DFT results

1. CdZn5S3Se3 (space group P3m1): HSE calculated band gap 2.23 eV
2. Pb2SnTiO6 (space group P4/mmm): GGA-PBEsol calculated band gap 2.28 eV
3. t-HfO2: HSEsol calculated band gap 6.21 eV [experimental value: HfO2 (phase not stated): band gap 5.65 eV (300 K)]
4. Pb2BiTaO6 (space group Pmm2): r2SCAN+rVV10 calculated band gap 1.59 eV
5. ScBN2 (space group P3m1): GGA-PBEsol calculated band gap 1.91 eV
6. YNi3 (space group Pm-3m): AM05 calculated band gap 0.00 eV
7. SrAl2PbO6 (space group P4/mmm): LAK calculated band gap 0.00 eV
8. CuInTe2 (space group R3m): RPBE calculated band gap 0.00 eV [experimental value: CuInTe2 (chalcopyrite, I-42d): band gap 0.94 eV (single crystal, 1.1e+17 carriers per cm³, 300 K, p-type, as-grown with slight In excess, optical absorption)]
9. NaS (space group Pm-3m): TPSS calculated band gap 0.00 eV
10. fluorite TiO2: WC calculated band gap 1.10 eV [experimental value: TiO2 (phase not stated): band gap 3.2 eV (pure)]
11. AlB3N4 (space group Imm2), at 2 GPa: rVV10 calculated band gap 2.42 eV
12. LaLuAl2O6 (space group R32), biaxial ε∥ = +1.2%, (0001) plane: HSE06@PBE (remark: doubtful: the result may have an error that comes from the set-up or the analysis) calculated band gap 7.05 eV
13. Ta6NbC7 (space group Immm), biaxial ε∥ = -2%, (010) plane: GGA-PBEsol calculated band gap 0.00 eV
14. PdPtSi (space group P-62m), keeping the PdNiSi lattice: GGA-PBEsol calculated band gap 0.00 eV
15. BaBiO2Cl (space group Cmcm), +2% biaxial strain parallel to (001), zero out-of-plane strain: HSEsol calculated band gap 4.37 eV [experimental value: unstrained BaBiO2Cl (Cmcm): band gap 3.71 eV (powder, UV-vis diffuse reflectance)]
16. ordered Hf0.75Zr0.25O2 (space group Amm2), keeping the Hf3TiO8 lattice: GGA-PBE calculated band gap 4.48 eV
17. chalcopyrite MgSiN2, -2.25% uniaxial strain parallel to [110]: HSE06@PBE calculated band gap 4.73 eV [experimental value: unstrained MgSiN2 (wurtzite-type superstructure, orthorhombic, Pna21): band gap 5.6 eV (powder, X-ray absorption and emission spectroscopy)]
18. TlSe-type InGaSe2 (space group I4/mcm), -3% biaxial strain in the (100) plane: LDA calculated band gap 0.00 eV
19. Mg2ScTaO6 (space group Pmm2): LDA calculated band gap 2.50 eV
20. Sc5InN6 (space group P2/m), -2% uniaxial strain parallel to [010]: PBEsol0 calculated band gap 2.13 eV
21. ordered PbBr0.5I1.5 (space group P3m1): LDA calculated band gap 2.03 eV
22. HgZnSTe (space group P3m1), at 6 GPa: HSE (remark: doubtful: the step to a band edge, which was taken from another method's bands, may not hold here) calculated band gap 0.00 eV
23. ordered Hf0.25Zr0.75O2 (space group C2/m): HSEsol calculated band gap 5.19 eV
24. ScTiC2 (space group R-3m): GGA-PBEsol calculated band gap 0.00 eV